First-principles data

compound  space group  system  functional  remark  result  experiment
orthorhombic SnAg3(100) slab  Imm2  t_film = 6.3 Å  MACE-MPA-0 (machine-learned potential)  -  surface energy 0.56 J/m²  -
monoclinic Al6CuRu5  C2/m  Pb substitutional on Al (Pb_Al) (next to 6 Al, 2 Cu and 6 Ru), 1-in-12 replacement  DFT (r2SCAN)  -  density of states within about 0.4 eV of the Fermi level 0.448 states/eV per atom  -
rhombohedral NiSnO3 (nickel stannate)  R-3  (0001) face, t_film = 9.2 Å  DFT (r2SCAN)  -  largest spin moment on one atom 1.666 μB  -
hexagonal MoSi2C3  P63mc  neutral C on the Si site (C_Si) (site 1 of 2), cell size N_atoms = 48  rev-vdW-DF2  -  density of states within about 0.4 eV of the Fermi level 0.315 states/eV per atom  -
orthorhombic ZnCu14Mn  Amm2  -  r²SCAN+rVV10  -  density of states within about 0.4 eV of the Fermi level 0.333 states/eV per atom; spin polarisation near the Fermi level -14.52 %; largest spin moment on one atom 3.973 μB  -
orthorhombic NbAgSe3(100) slab  Cmcm  t_film = 3.5 Å  DFT-PBEsol  -  electron affinity 4.96 eV  -
monoclinic ZrPbTl2S4  C2/c  Br substitutional on S (Br_S) (1-fold site), 6.25% Br doping  DFT (r2SCAN)  -  lattice constant a 15.79 Å; lattice constant b 8.292 Å; lattice constant c 6.808 Å; mean distance from the doped site to its nearest neighbour 2.888 Å; change in volume per atom 1.607 %  -
rhombohedral Al3CrZn2O8  R-3m  neutral interstitial O (O_i), cell size N_atoms = 28  TASK  -  net spin moment of the cell 6 μB; largest spin moment on one atom 2.863 μB  -
trigonal InAl2Si3C3N3  P31m  -  DFT-PBEsol  doubtful  hole mass (harmonic mean over directions) 0.750 m_e  -
monoclinic Tl3BS3  P21/m  Br substitutional on S (Br_S) (site 2 of 2), 1-in-12 replacement  vdW-DF-cx  doubtful: it includes the strain energy of another functional's geometry  substitution energy 0.45 eV  -
monoclinic MoW2NbSe8  Cm  neutral Se-site vacancy (V_Se) (site 7 of 8), cell size N_atoms = 24  r²SCAN+D3(BJ)  -  density of states within about 0.4 eV of the Fermi level 0.147 states/eV per atom  -
tetragonal tungstic oxide  P4/ncc  -  DFT-PBEsol  -  lattice constant a 5.337 Å; lattice constant c 7.828 Å  a = 5.288, c = 7.863 Å (diffraction)